Relaxed structures from a DFT study of Na on W's site in WSe2 (P63/mmc)

They can include metastable forms and reference structures, such as a clean host or a free molecule. Learned potentials proposed many of the starting structures, and made any amorphous part.

A periodic cell (NaSe36W17, charge -2, net moment 1 μB), relaxed in HSE06:
54
Lattice="9.9001 0 0 4.95 8.5737 0 0 0 13.1509" pbc="T T T"
Se 1.779 0.859 1.59
Se 4.957 0.939 1.603
Se 8.153 0.901 1.608
Se 9.889 3.976 1.588
Se 8.281 6.686 1.586
Se 11.538 6.69 1.601
Se 3.262 3.791 1.673
Se 6.62 3.802 1.663
Se 4.953 6.691 1.659
W 3.358 1.831 3.285
W 6.54 1.859 3.284
Na 9.927 1.927 3.285
W 4.945 4.762 3.284
W 8.247 4.875 3.285
W 11.514 4.857 3.284
W 6.686 7.561 3.282
W 9.899 7.619 3.284
W 13.132 7.587 3.284
Se 3.262 3.791 4.896
Se 6.62 3.802 4.905
Se 4.954 6.692 4.908
Se 1.78 0.859 4.976
Se 4.958 0.937 4.965
Se 8.153 0.898 4.961
Se 9.888 3.977 4.984
Se 8.28 6.687 4.982
Se 11.538 6.688 4.967
Se 3.299 1.905 8.205
Se 6.6 1.903 8.205
Se 9.9 1.905 8.204
Se 4.948 4.762 8.207
Se 8.249 4.761 8.205
Se 11.548 4.761 8.203
Se 6.598 7.621 8.206
Se 9.899 7.623 8.21
Se 13.199 7.623 8.204
W 1.655 0.955 9.86
W 4.954 0.961 9.861
W 8.253 0.956 9.86
W 3.301 3.813 9.86
W 6.604 3.812 9.86
W 9.904 3.816 9.859
W 4.953 6.673 9.86
W 8.25 6.67 9.86
W 11.558 6.67 9.859
Se 3.298 1.904 11.516
Se 6.601 1.903 11.516
Se 9.9 1.905 11.515
Se 4.948 4.761 11.513
Se 8.249 4.761 11.513
Se 11.549 4.762 11.515
Se 6.599 7.62 11.514
Se 9.901 7.62 11.51
Se 13.199 7.622 11.515

A periodic cell (NaSe36W17, charge -5), relaxed in HSE06:
54
Lattice="9.9001 0 0 4.95 8.5737 0 0 0 13.1509" pbc="T T T"
Se 1.756 0.884 1.587
Se 4.961 0.933 1.566
Se 8.14 0.891 1.568
Se 6.612 3.805 1.642
Se 9.896 3.953 1.579
Se 8.268 6.686 1.603
Se 11.544 6.697 1.578
Se 3.265 3.79 1.663
Se 4.954 6.679 1.653
W 3.387 1.825 3.274
W 6.508 1.866 3.268
Na 9.897 1.903 3.266
W 4.946 4.757 3.274
W 8.255 4.844 3.269
W 11.524 4.873 3.273
W 6.665 7.578 3.279
W 9.912 7.631 3.275
W 13.131 7.557 3.281
Se 3.265 3.79 4.885
Se 6.619 3.804 4.892
Se 4.953 6.672 4.91
Se 8.27 6.681 4.947
Se 1.758 0.883 4.965
Se 4.968 0.933 4.98
Se 8.152 0.891 4.972
Se 9.895 3.936 4.957
Se 11.54 6.69 4.975
Se 3.299 1.905 8.186
Se 6.604 1.897 8.181
Se 9.905 1.91 8.195
Se 4.955 4.766 8.18
Se 8.241 4.761 8.185
Se 11.551 4.762 8.185
Se 6.594 7.61 8.184
Se 9.903 7.623 8.193
Se 13.198 7.628 8.177
W 1.666 0.941 9.846
W 4.955 0.965 9.849
W 8.251 0.955 9.848
W 3.309 3.817 9.848
W 6.599 3.8 9.848
W 4.945 6.672 9.848
W 8.244 6.666 9.849
W 11.562 6.666 9.847
W 9.899 3.832 9.851
Se 3.3 1.905 11.511
Se 6.606 1.897 11.521
Se 9.907 1.907 11.501
Se 4.956 4.764 11.516
Se 8.237 4.761 11.512
Se 11.553 4.763 11.51
Se 6.595 7.615 11.514
Se 9.904 7.623 11.504
Se 13.197 7.627 11.513

A periodic cell (NaSe36W17, charge -5), relaxed in HSE06 with forces of up to 0.42 eV/Å left:
54
Lattice="9.9001 0 0 4.95 8.5737 0 0 0 13.1509" pbc="T T T"
Se 1.752 0.887 1.595
Se 4.972 0.939 1.581
Se 8.144 0.89 1.56
Se 6.611 3.809 1.643
Se 9.894 3.934 1.588
Se 4.955 6.682 1.646
Se 8.273 6.678 1.609
Se 11.545 6.692 1.585
Se 3.264 3.791 1.662
W 3.371 1.826 3.272
W 6.53 1.884 3.273
Na 9.869 1.893 3.276
W 4.944 4.76 3.273
W 8.25 4.827 3.272
W 11.515 4.858 3.274
W 6.662 7.586 3.274
W 9.916 7.629 3.272
W 13.144 7.568 3.273
Se 3.265 3.789 4.883
Se 6.612 3.809 4.9
Se 4.955 6.682 4.901
Se 8.274 6.678 4.936
Se 1.757 0.884 4.953
Se 4.972 0.938 4.963
Se 8.141 0.886 4.99
Se 9.894 3.936 4.961
Se 11.546 6.691 4.96
Se 3.303 1.923 8.2
Se 6.604 1.905 8.193
Se 9.932 1.919 8.235
Se 4.956 4.763 8.179
Se 8.225 4.763 8.165
Se 11.556 4.768 8.187
Se 6.59 7.583 8.163
Se 9.887 7.619 8.208
Se 13.2 7.623 8.196
W 1.711 0.874 9.849
W 4.951 0.972 9.849
W 8.252 0.959 9.848
W 3.324 3.848 9.849
W 6.598 3.824 9.849
W 9.881 3.898 9.848
W 4.961 6.649 9.849
W 8.209 6.637 9.849
W 11.555 6.656 9.848
Se 3.301 1.92 11.498
Se 6.605 1.905 11.505
Se 9.932 1.918 11.462
Se 4.956 4.762 11.518
Se 8.223 4.762 11.531
Se 11.558 4.769 11.509
Se 6.591 7.585 11.536
Se 9.888 7.617 11.49
Se 13.2 7.622 11.5

A periodic cell (NaSe36W17, charge -3), relaxed in HSE06 with forces of up to 0.10 eV/Å left:
54
Lattice="9.9001 0 0 4.95 8.5737 0 0 0 13.1509" pbc="T T T"
Se 1.764 0.873 1.599
Se 4.934 0.948 1.621
Se 8.126 0.879 1.603
Se 3.299 3.818 1.65
Se 9.89 3.942 1.603
Se 8.286 6.679 1.581
Se 11.529 6.658 1.599
Se 6.628 3.811 1.655
Se 4.958 6.716 1.667
W 3.336 1.897 3.282
W 6.535 1.881 3.283
Na 9.897 1.902 3.288
W 4.962 4.778 3.284
W 11.551 4.82 3.284
W 8.264 4.869 3.283
W 6.719 7.578 3.283
W 9.891 7.597 3.282
W 13.112 7.573 3.283
Se 4.934 0.945 4.944
Se 3.298 3.818 4.917
Se 6.628 3.81 4.91
Se 4.96 6.715 4.902
Se 1.766 0.87 4.966
Se 8.126 0.876 4.966
Se 9.891 3.941 4.968
Se 8.285 6.68 4.984
Se 11.53 6.656 4.967
Se 3.299 1.905 8.2
Se 6.601 1.903 8.2
Se 9.9 1.905 8.205
Se 4.95 4.765 8.205
Se 8.252 4.763 8.199
Se 11.547 4.761 8.196
Se 6.6 7.622 8.201
Se 9.9 7.624 8.209
Se 13.197 7.623 8.199
W 1.659 0.954 9.861
W 4.952 0.966 9.861
W 8.25 0.954 9.86
W 3.299 3.812 9.86
W 6.607 3.812 9.86
W 9.904 3.82 9.86
W 4.954 6.676 9.86
W 8.248 6.668 9.86
W 11.561 6.665 9.86
Se 3.297 1.903 11.524
Se 6.602 1.901 11.523
Se 9.9 1.905 11.515
Se 4.951 4.763 11.515
Se 8.25 4.761 11.52
Se 11.549 4.761 11.522
Se 6.601 7.623 11.522
Se 9.902 7.62 11.513
Se 13.198 7.624 11.521

A periodic cell (NaSe36W17, charge -1, net moment 2 μB), relaxed in HSE06:
54
Lattice="9.9001 0 0 4.95 8.5737 0 0 0 13.1509" pbc="T T T"
Se 1.77 0.869 1.594
Se 4.954 0.942 1.623
Se 8.14 0.884 1.589
Se 9.887 3.964 1.601
Se 8.275 6.688 1.59
Se 11.535 6.679 1.613
Se 3.281 3.803 1.662
Se 6.63 3.799 1.664
Se 4.954 6.697 1.661
W 3.335 1.854 3.282
W 6.555 1.857 3.289
Na 9.906 1.91 3.286
W 4.953 4.764 3.284
W 11.522 4.83 3.286
W 8.271 4.862 3.285
W 6.691 7.587 3.284
W 9.896 7.617 3.284
W 13.13 7.599 3.28
Se 4.947 0.94 4.947
Se 3.281 3.802 4.907
Se 6.628 3.802 4.909
Se 4.953 6.7 4.905
Se 1.768 0.866 4.972
Se 8.137 0.886 4.98
Se 9.89 3.965 4.972
Se 8.276 6.687 4.979
Se 11.539 6.682 4.955
Se 3.299 1.905 8.207
Se 6.599 1.904 8.206
Se 9.9 1.904 8.206
Se 4.949 4.763 8.208
Se 8.249 4.763 8.207
Se 11.549 4.762 8.206
Se 6.599 7.621 8.208
Se 9.9 7.622 8.21
Se 13.2 7.621 8.206
W 1.655 0.956 9.86
W 4.954 0.96 9.86
W 8.253 0.956 9.859
W 3.303 3.813 9.859
W 6.604 3.813 9.859
W 9.904 3.816 9.859
W 4.954 6.673 9.86
W 8.252 6.671 9.859
W 11.557 6.671 9.859
Se 3.299 1.904 11.514
Se 6.6 1.904 11.513
Se 9.899 1.905 11.513
Se 4.949 4.762 11.511
Se 8.249 4.762 11.51
Se 11.549 4.762 11.511
Se 6.599 7.621 11.512
Se 9.901 7.621 11.509
Se 13.199 7.621 11.512

A periodic cell (NaSe36W17, charge +1, net moment 2 μB), relaxed in HSE06:
54
Lattice="9.9001 0 0 4.95 8.5737 0 0 0 13.1509" pbc="T T T"
Se 8.286 6.696 1.547
Se 1.789 0.818 1.594
Se 4.968 0.93 1.598
Se 8.191 0.912 1.629
Se 9.863 4.015 1.588
Se 4.951 6.668 1.647
Se 11.535 6.707 1.596
Se 3.238 3.776 1.677
Se 6.616 3.808 1.654
W 3.346 1.803 3.287
W 6.559 1.87 3.286
Na 9.984 1.973 3.286
W 4.936 4.747 3.284
W 8.217 4.914 3.287
W 11.482 4.864 3.282
W 6.697 7.512 3.281
W 9.898 7.627 3.284
W 13.153 7.59 3.283
Se 8.191 0.91 4.94
Se 3.237 3.779 4.892
Se 6.615 3.808 4.917
Se 4.952 6.668 4.918
Se 1.791 0.821 4.974
Se 4.97 0.928 4.973
Se 9.86 4.018 4.982
Se 8.283 6.701 5.021
Se 11.536 6.705 4.971
Se 3.298 1.902 8.21
Se 6.599 1.902 8.211
Se 9.899 1.904 8.209
Se 4.945 4.759 8.21
Se 8.246 4.761 8.211
Se 11.547 4.761 8.209
Se 6.596 7.617 8.212
Se 9.899 7.621 8.214
Se 13.199 7.62 8.209
W 1.653 0.956 9.86
W 4.954 0.958 9.86
W 8.255 0.957 9.859
W 3.302 3.813 9.86
W 6.602 3.814 9.859
W 9.903 3.815 9.858
W 4.953 6.671 9.86
W 8.252 6.671 9.859
W 11.556 6.671 9.859
Se 3.297 1.903 11.51
Se 6.6 1.903 11.509
Se 9.899 1.905 11.51
Se 4.945 4.76 11.509
Se 8.246 4.762 11.507
Se 11.547 4.762 11.509
Se 6.597 7.617 11.508
Se 9.899 7.619 11.505
Se 13.197 7.62 11.509

A periodic cell (NaSe36W17, charge -2, net moment 3 μB), relaxed in HSE06 with forces of up to 0.12 eV/Å left:
54
Lattice="9.9001 0 0 4.95 8.5737 0 0 0 13.1509" pbc="T T T"
Se 1.758 0.879 1.582
Se 4.962 0.939 1.607
Se 8.161 0.9 1.583
Se 9.889 3.95 1.583
Se 8.271 6.685 1.6
Se 11.54 6.689 1.605
Se 3.272 3.797 1.666
Se 6.62 3.805 1.66
Se 4.953 6.689 1.662
W 3.347 1.842 3.283
W 6.551 1.863 3.285
Na 9.914 1.916 3.285
W 4.944 4.759 3.284
W 8.265 4.844 3.284
W 11.518 4.839 3.285
W 6.675 7.593 3.285
W 9.904 7.624 3.284
W 13.135 7.598 3.284
Se 3.272 3.796 4.902
Se 6.62 3.806 4.907
Se 4.953 6.689 4.908
Se 1.758 0.877 4.987
Se 4.96 0.938 4.961
Se 8.159 0.901 4.987
Se 9.892 3.95 4.987
Se 8.272 6.683 4.969
Se 11.542 6.69 4.964
Se 3.299 1.904 8.204
Se 6.601 1.902 8.203
Se 9.9 1.905 8.204
Se 4.949 4.763 8.205
Se 8.25 4.762 8.203
Se 11.548 4.762 8.202
Se 6.598 7.622 8.204
Se 9.899 7.622 8.209
Se 13.2 7.624 8.201
W 1.656 0.955 9.86
W 4.954 0.961 9.861
W 8.253 0.956 9.86
W 3.302 3.813 9.859
W 6.604 3.812 9.859
W 9.904 3.817 9.859
W 4.952 6.673 9.86
W 8.249 6.67 9.86
W 11.558 6.67 9.859
Se 3.298 1.903 11.518
Se 6.603 1.903 11.518
Se 9.9 1.905 11.515
Se 4.949 4.761 11.514
Se 8.249 4.761 11.515
Se 11.549 4.763 11.515
Se 6.599 7.622 11.517
Se 9.9 7.619 11.51
Se 13.199 7.623 11.517

A periodic cell (NaSe36W17, net moment 3 μB), relaxed in HSE06:
54
Lattice="9.9001 0 0 4.95 8.5737 0 0 0 13.1509" pbc="T T T"
Se 1.78 0.857 1.6
Se 4.957 0.938 1.608
Se 8.157 0.889 1.62
Se 9.891 3.985 1.599
Se 8.288 6.697 1.587
Se 11.538 6.691 1.6
Se 3.291 3.809 1.661
Se 6.638 3.81 1.66
Se 4.964 6.688 1.654
W 3.347 1.867 3.287
W 6.558 1.874 3.287
Na 9.957 1.951 3.288
W 4.965 4.765 3.287
W 11.537 4.84 3.287
W 8.277 4.876 3.288
W 6.694 7.573 3.286
W 9.908 7.627 3.287
W 13.15 7.58 3.287
Se 3.291 3.808 4.913
Se 6.638 3.809 4.915
Se 4.965 6.688 4.919
Se 1.782 0.856 4.974
Se 4.957 0.937 4.966
Se 8.158 0.888 4.954
Se 9.891 3.984 4.976
Se 8.287 6.698 4.987
Se 11.539 6.69 4.973
Se 3.311 1.912 8.212
Se 6.612 1.911 8.212
Se 9.912 1.912 8.21
Se 4.961 4.769 8.211
Se 8.26 4.769 8.212
Se 11.561 4.769 8.21
Se 6.611 7.627 8.213
Se 9.912 7.628 8.214
Se 13.212 7.628 8.212
W 1.666 0.963 9.863
W 4.966 0.966 9.863
W 8.268 0.964 9.863
W 3.316 3.821 9.863
W 6.616 3.821 9.863
W 9.916 3.822 9.862
W 4.966 6.679 9.863
W 8.264 6.678 9.863
W 11.568 6.678 9.862
Se 3.311 1.912 11.514
Se 6.612 1.911 11.514
Se 9.912 1.913 11.515
Se 4.961 4.769 11.514
Se 8.261 4.769 11.512
Se 11.561 4.769 11.513
Se 6.611 7.626 11.513
Se 9.912 7.627 11.511
Se 13.211 7.627 11.513

A periodic cell (NaSe36W17, net moment 1 μB), relaxed in HSE06 with forces of up to 0.26 eV/Å left:
54
Lattice="9.9001 0 0 4.95 8.5737 0 0 0 13.1509" pbc="T T T"
Se 1.79 0.853 1.589
Se 4.976 0.947 1.614
Se 8.177 0.903 1.598
Se 9.889 4.007 1.592
Se 8.289 6.704 1.572
Se 11.554 6.707 1.608
Se 3.257 3.785 1.679
Se 6.64 3.805 1.663
Se 4.964 6.677 1.654
W 3.354 1.806 3.288
W 6.578 1.848 3.288
Na 9.954 1.952 3.287
W 4.942 4.743 3.287
W 8.25 4.895 3.289
W 11.506 4.872 3.287
W 6.683 7.549 3.285
W 9.908 7.631 3.287
W 13.158 7.606 3.286
Se 3.257 3.785 4.895
Se 6.639 3.805 4.912
Se 4.964 6.677 4.918
Se 1.79 0.853 4.984
Se 4.976 0.945 4.961
Se 8.177 0.903 4.976
Se 9.889 4.007 4.984
Se 8.289 6.704 5.002
Se 11.555 6.706 4.965
Se 3.312 1.911 8.211
Se 6.612 1.91 8.211
Se 9.912 1.911 8.209
Se 4.961 4.769 8.212
Se 8.261 4.769 8.211
Se 11.561 4.769 8.21
Se 6.611 7.627 8.213
Se 9.912 7.629 8.215
Se 13.212 7.628 8.211
W 1.666 0.964 9.863
W 4.967 0.967 9.863
W 8.267 0.964 9.863
W 3.316 3.821 9.863
W 6.616 3.82 9.862
W 9.916 3.822 9.862
W 4.965 6.679 9.863
W 8.264 6.678 9.863
W 11.569 6.678 9.862
Se 3.311 1.911 11.515
Se 6.613 1.911 11.515
Se 9.911 1.912 11.516
Se 4.961 4.768 11.513
Se 8.261 4.769 11.512
Se 11.561 4.77 11.513
Se 6.611 7.627 11.514
Se 9.912 7.627 11.51
Se 13.211 7.628 11.514

A periodic cell (NaSe36W17, charge +1), relaxed in DD-RSH-CAM:
54
Lattice="9.9001 0 0 4.95 8.5737 0 0 0 13.1509" pbc="T T T"
Se 1.807 0.865 1.577
Se 5.015 0.946 1.621
Se 8.194 0.883 1.591
Se 9.861 3.985 1.588
Se 4.98 6.68 1.64
Se 8.281 6.71 1.561
Se 11.528 6.668 1.604
Se 3.266 3.795 1.663
Se 6.634 3.796 1.669
W 13.154 7.618 3.236
W 3.341 1.827 3.259
W 6.582 1.861 3.34
Na 9.952 1.944 3.285
W 4.951 4.757 3.287
W 11.507 4.843 3.308
W 8.25 4.89 3.278
W 6.706 7.556 3.3
W 9.907 7.626 3.287
Se 3.265 3.788 4.905
Se 6.63 3.828 4.937
Se 4.953 6.695 4.908
Se 1.766 0.836 4.982
Se 4.931 0.938 4.965
Se 8.166 0.93 4.984
Se 9.907 4.002 4.997
Se 8.299 6.681 5.014
Se 11.574 6.728 4.957
Se 3.312 1.91 8.211
Se 6.612 1.906 8.207
Se 9.912 1.91 8.209
Se 4.958 4.769 8.211
Se 8.262 4.769 8.209
Se 11.56 4.768 8.207
Se 6.609 7.625 8.211
Se 9.911 7.627 8.214
Se 13.213 7.628 8.211
W 1.668 0.965 9.864
W 4.968 0.967 9.864
W 8.267 0.964 9.863
W 3.315 3.821 9.863
W 6.617 3.821 9.858
W 9.918 3.824 9.862
W 4.966 6.681 9.867
W 8.264 6.678 9.862
W 11.57 6.68 9.862
Se 3.309 1.91 11.519
Se 6.613 1.913 11.514
Se 9.91 1.913 11.517
Se 4.96 4.767 11.514
Se 8.258 4.769 11.514
Se 11.561 4.771 11.515
Se 6.611 7.628 11.515
Se 9.911 7.627 11.512
Se 13.208 7.63 11.518

A periodic cell (NaSe36W17, net moment 1 μB), relaxed in DD-RSH-CAM:
54
Lattice="9.9001 0 0 4.95 8.5737 0 0 0 13.1509" pbc="T T T"
Se 1.802 0.851 1.581
Se 4.993 0.946 1.618
Se 8.192 0.905 1.595
Se 9.877 4.003 1.589
Se 4.968 6.678 1.648
Se 8.286 6.703 1.559
Se 11.551 6.697 1.612
Se 3.251 3.786 1.672
Se 6.628 3.808 1.658
W 3.344 1.811 3.277
W 6.586 1.867 3.301
Na 9.951 1.941 3.285
W 4.944 4.752 3.287
W 8.235 4.899 3.284
W 11.495 4.854 3.295
W 6.699 7.537 3.291
W 9.906 7.627 3.287
W 13.167 7.616 3.275
Se 3.252 3.781 4.9
Se 6.627 3.816 4.925
Se 4.961 6.681 4.92
Se 1.789 0.841 4.985
Se 4.969 0.943 4.959
Se 8.185 0.919 4.978
Se 9.892 4.005 4.992
Se 8.293 6.692 5.015
Se 11.564 6.713 4.96
Se 3.311 1.91 8.208
Se 6.611 1.91 8.207
Se 9.912 1.911 8.207
Se 4.958 4.768 8.209
Se 8.26 4.769 8.208
Se 11.561 4.769 8.206
Se 6.61 7.627 8.21
Se 9.912 7.629 8.212
Se 13.212 7.628 8.208
W 1.668 0.964 9.864
W 4.967 0.967 9.863
W 8.268 0.965 9.863
W 3.315 3.821 9.863
W 6.616 3.821 9.862
W 9.917 3.824 9.861
W 4.966 6.679 9.864
W 8.265 6.679 9.863
W 11.57 6.679 9.862
Se 3.311 1.911 11.519
Se 6.612 1.911 11.517
Se 9.912 1.913 11.518
Se 4.959 4.767 11.517
Se 8.26 4.769 11.515
Se 11.561 4.77 11.517
Se 6.61 7.627 11.517
Se 9.913 7.627 11.514
Se 13.21 7.628 11.518

A periodic cell (NaSe36W17, charge -1), relaxed in DD-RSH-CAM:
54
Lattice="9.9001 0 0 4.95 8.5737 0 0 0 13.1509" pbc="T T T"
Se 1.814 0.835 1.584
Se 4.992 0.945 1.602
Se 8.202 0.922 1.617
Se 9.885 4.023 1.586
Se 4.956 6.669 1.649
Se 8.295 6.697 1.566
Se 11.563 6.718 1.602
Se 3.225 3.768 1.689
Se 6.615 3.811 1.655
W 3.367 1.78 3.289
W 6.574 1.878 3.287
Na 9.979 1.957 3.282
W 4.935 4.749 3.287
W 8.208 4.901 3.29
W 11.477 4.889 3.287
W 6.689 7.512 3.283
W 9.92 7.637 3.288
W 13.174 7.602 3.287
Se 3.226 3.769 4.887
Se 6.614 3.81 4.921
Se 4.958 6.67 4.923
Se 1.811 0.838 4.984
Se 4.995 0.943 4.974
Se 8.208 0.922 4.954
Se 9.884 4.021 4.99
Se 8.292 6.7 5.009
Se 11.564 6.715 4.973
Se 3.311 1.91 8.205
Se 6.612 1.911 8.206
Se 9.913 1.912 8.205
Se 4.957 4.767 8.207
Se 8.259 4.769 8.207
Se 11.56 4.769 8.204
Se 6.609 7.627 8.209
Se 9.912 7.63 8.21
Se 13.211 7.63 8.205
W 1.667 0.962 9.864
W 4.966 0.968 9.863
W 8.267 0.964 9.863
W 3.313 3.819 9.863
W 6.614 3.82 9.863
W 9.916 3.824 9.862
W 4.964 6.678 9.862
W 8.263 6.678 9.863
W 11.57 6.678 9.862
Se 3.311 1.91 11.521
Se 6.613 1.91 11.521
Se 9.912 1.913 11.52
Se 4.957 4.766 11.518
Se 8.26 4.768 11.517
Se 11.561 4.769 11.519
Se 6.609 7.625 11.519
Se 9.914 7.627 11.515
Se 13.211 7.628 11.519

A periodic cell (NaSe36W17, charge -2, net moment 1 μB), relaxed in DD-RSH-CAM:
54
Lattice="9.9001 0 0 4.95 8.5737 0 0 0 13.1509" pbc="T T T"
Se 1.779 0.858 1.586
Se 4.957 0.94 1.601
Se 8.156 0.902 1.603
Se 9.888 3.975 1.584
Se 8.281 6.686 1.582
Se 11.539 6.689 1.598
Se 3.262 3.791 1.668
Se 6.62 3.803 1.658
Se 4.953 6.691 1.654
W 3.356 1.832 3.285
W 6.543 1.862 3.284
Na 9.928 1.927 3.285
W 4.945 4.762 3.284
W 8.245 4.874 3.285
W 11.513 4.855 3.284
W 6.686 7.56 3.282
W 9.9 7.619 3.284
W 13.135 7.588 3.284
Se 3.262 3.792 4.9
Se 6.619 3.803 4.91
Se 4.954 6.692 4.914
Se 1.78 0.858 4.981
Se 4.959 0.938 4.967
Se 8.156 0.9 4.966
Se 9.888 3.976 4.987
Se 8.28 6.687 4.986
Se 11.54 6.688 4.97
Se 3.298 1.904 8.201
Se 6.6 1.903 8.201
Se 9.9 1.904 8.2
Se 4.947 4.762 8.203
Se 8.248 4.761 8.2
Se 11.548 4.761 8.199
Se 6.598 7.621 8.202
Se 9.899 7.623 8.206
Se 13.198 7.623 8.2
W 1.656 0.955 9.86
W 4.953 0.961 9.861
W 8.253 0.956 9.86
W 3.301 3.813 9.86
W 6.604 3.812 9.86
W 9.904 3.817 9.859
W 4.952 6.673 9.86
W 8.25 6.67 9.86
W 11.558 6.67 9.859
Se 3.297 1.903 11.521
Se 6.601 1.902 11.521
Se 9.899 1.905 11.519
Se 4.948 4.761 11.517
Se 8.249 4.76 11.517
Se 11.549 4.761 11.519
Se 6.598 7.62 11.519
Se 9.9 7.619 11.514
Se 13.199 7.622 11.519

A periodic cell (NaSe36W17, charge -3, net moment 2 μB), relaxed in DD-RSH-CAM with forces of up to 0.13 eV/Å left:
54
Lattice="9.9001 0 0 4.95 8.5737 0 0 0 13.1509" pbc="T T T"
Se 1.772 0.874 1.584
Se 4.967 0.933 1.575
Se 8.166 0.909 1.603
Se 9.896 3.966 1.583
Se 8.275 6.687 1.6
Se 11.54 6.706 1.58
Se 3.248 3.781 1.684
Se 6.615 3.806 1.658
Se 4.951 6.683 1.661
W 3.389 1.808 3.286
W 6.524 1.862 3.281
Na 9.931 1.926 3.285
W 4.938 4.755 3.284
W 8.244 4.854 3.284
W 11.509 4.889 3.281
W 6.671 7.569 3.284
W 9.915 7.635 3.284
W 13.13 7.578 3.288
Se 3.247 3.784 4.884
Se 6.616 3.804 4.905
Se 4.952 6.681 4.912
Se 1.776 0.874 4.985
Se 4.973 0.931 4.993
Se 8.168 0.903 4.967
Se 9.894 3.965 4.985
Se 8.276 6.686 4.968
Se 11.539 6.699 4.988
Se 3.299 1.903 8.2
Se 6.601 1.901 8.2
Se 9.9 1.906 8.202
Se 4.949 4.763 8.203
Se 8.249 4.761 8.2
Se 11.547 4.761 8.198
Se 6.597 7.621 8.201
Se 9.898 7.623 8.207
Se 13.198 7.626 8.196
W 1.656 0.953 9.859
W 4.953 0.962 9.862
W 8.252 0.956 9.86
W 3.302 3.812 9.86
W 6.603 3.81 9.86
W 9.903 3.818 9.86
W 4.95 6.673 9.86
W 8.247 6.669 9.86
W 11.558 6.669 9.858
Se 3.296 1.902 11.522
Se 6.603 1.9 11.524
Se 9.9 1.905 11.517
Se 4.949 4.761 11.517
Se 8.248 4.76 11.518
Se 11.549 4.762 11.518
Se 6.598 7.622 11.521
Se 9.901 7.618 11.513
Se 13.198 7.624 11.519

A periodic cell (NaSe36W17, charge -4, net moment 1 μB), relaxed in DD-RSH-CAM with forces of up to 0.11 eV/Å left:
54
Lattice="9.9001 0 0 4.95 8.5737 0 0 0 13.1509" pbc="T T T"
Se 1.777 0.883 1.594
Se 4.965 0.937 1.597
Se 8.163 0.896 1.606
Se 6.624 3.811 1.65
Se 9.905 3.94 1.584
Se 8.291 6.673 1.595
Se 11.545 6.673 1.589
Se 3.291 3.804 1.662
Se 4.967 6.707 1.671
W 3.383 1.863 3.288
W 6.533 1.878 3.282
Na 9.93 1.915 3.294
W 4.96 4.77 3.286
W 8.256 4.845 3.284
W 11.546 4.846 3.286
W 6.717 7.581 3.289
W 9.913 7.606 3.286
W 13.116 7.574 3.29
Se 3.291 3.804 4.912
Se 6.627 3.808 4.915
Se 4.967 6.702 4.911
Se 1.786 0.877 4.988
Se 4.97 0.935 4.974
Se 8.163 0.891 4.97
Se 9.904 3.937 4.987
Se 8.292 6.67 4.977
Se 11.544 6.668 4.985
Se 3.298 1.905 8.193
Se 6.601 1.902 8.194
Se 9.901 1.907 8.197
Se 4.949 4.766 8.194
Se 8.248 4.762 8.193
Se 11.548 4.761 8.19
Se 6.597 7.618 8.192
Se 9.901 7.624 8.202
Se 13.197 7.625 8.19
W 1.66 0.95 9.857
W 4.953 0.967 9.86
W 8.251 0.955 9.857
W 3.301 3.814 9.858
W 6.604 3.811 9.857
W 9.902 3.824 9.859
W 4.951 6.675 9.858
W 8.246 6.668 9.858
W 11.561 6.665 9.857
Se 3.296 1.904 11.525
Se 6.604 1.901 11.526
Se 9.901 1.905 11.517
Se 4.951 4.763 11.522
Se 8.244 4.761 11.523
Se 11.548 4.762 11.524
Se 6.599 7.621 11.524
Se 9.902 7.62 11.515
Se 13.198 7.625 11.523

A periodic cell (NaSe36W17, charge -5), relaxed in DD-RSH-CAM:
54
Lattice="9.9001 0 0 4.95 8.5737 0 0 0 13.1509" pbc="T T T"
Se 1.755 0.884 1.582
Se 4.962 0.933 1.562
Se 8.143 0.893 1.564
Se 6.613 3.805 1.639
Se 9.896 3.952 1.575
Se 8.268 6.686 1.598
Se 11.544 6.698 1.574
Se 3.264 3.789 1.66
Se 4.954 6.68 1.651
W 3.387 1.823 3.274
W 6.508 1.864 3.268
Na 9.899 1.904 3.266
W 4.945 4.756 3.274
W 8.256 4.846 3.268
W 11.523 4.874 3.273
W 6.666 7.579 3.28
W 9.911 7.631 3.275
W 13.13 7.558 3.281
Se 3.264 3.789 4.888
Se 6.62 3.804 4.895
Se 4.953 6.672 4.914
Se 1.757 0.883 4.969
Se 4.969 0.933 4.984
Se 8.155 0.892 4.976
Se 9.895 3.935 4.962
Se 8.27 6.681 4.952
Se 11.54 6.691 4.98
Se 3.299 1.904 8.182
Se 6.604 1.896 8.177
Se 9.905 1.91 8.192
Se 4.954 4.765 8.176
Se 8.241 4.761 8.18
Se 11.551 4.761 8.181
Se 6.594 7.61 8.18
Se 9.903 7.623 8.189
Se 13.197 7.628 8.173
W 1.666 0.941 9.846
W 4.955 0.966 9.849
W 8.25 0.955 9.848
W 3.309 3.816 9.848
W 6.599 3.801 9.848
W 4.945 6.672 9.849
W 8.244 6.666 9.849
W 11.562 6.665 9.847
W 9.899 3.832 9.851
Se 3.299 1.905 11.516
Se 6.605 1.897 11.526
Se 9.906 1.907 11.504
Se 4.956 4.764 11.52
Se 8.236 4.761 11.515
Se 11.552 4.763 11.514
Se 6.595 7.615 11.518
Se 9.904 7.623 11.508
Se 13.196 7.627 11.517
